Computed values

ZrSnS4 (I-4); PBEsol; energy of formation: -0.73 eV/atom
HgCdAs2P2 (C222), superlattice, 2/2 stacking; r²SCAN; energy of formation: -0.05 eV/atom
Sn2Ni3Cu3 (P-6m2), superlattice, 1/1 stacking; PET-OMat-S (machine-learned potential); energy of formation: -0.09 eV/atom
Nb2ZrN (P4/nmm); LAK; energy of formation: -0.88 eV/atom
RuGe (Pm-3m); HSE06; energy of formation: -0.41 eV/atom
Ir3Nb (P63/mmc); MACE-MPA-0 (machine-learned potential); energy of formation: -0.56 eV/atom
BaSb2 (P21/m); PET-OMat-S (machine-learned potential); energy of formation: -0.71 eV/atom
Ni6PtPd (P-6m2), superlattice, 1/1 stacking; PBEsol; energy of formation: 0.00 eV/atom
hexagonal SnTi3; HSE06 (remark: doubtful: it includes the strain energy of another functional's geometry); energy of formation: -0.31 eV/atom
Te2Se, two-dimensional (2D) nanosheet; r²SCAN+rVV10 (remark: doubtful: it includes the strain energy of another functional's geometry); energy of formation: 0.14 eV/atom
Au3RhTiHf (P4mm), superlattice, 1/1 stacking; PBEsol; energy of formation: -0.63 eV/atom
trinickel carbide (Ni3C) (R-3c); PET-OMat-S (machine-learned potential); energy of formation: 0.03 eV/atom; vs experimental value: Ni3C (hexagonal, R-3c): formation enthalpy 36 kJ/mol (298 K)
SnAg3 (Imm2); WC; energy of formation: 0.01 eV/atom; vs experimental value: SnAg3 (Pmmn): formation enthalpy -18.76 kJ/mol (298.15 K, solid-state EMF at 327-427 K)
ZnMnSr2O2S2 (P3m1); TM; energy of formation: -1.84 eV/atom
Hf3GeN (Cmcm); PET-OMat-S (machine-learned potential); energy of formation: -1.13 eV/atom
FeB-type TiSi (Pnma); SCAN (remark: doubtful: it includes the strain energy of another functional's geometry); energy of formation: -0.78 eV/atom; vs experimental value: formation enthalpy -39.2 kcal/mol (orthorhombic)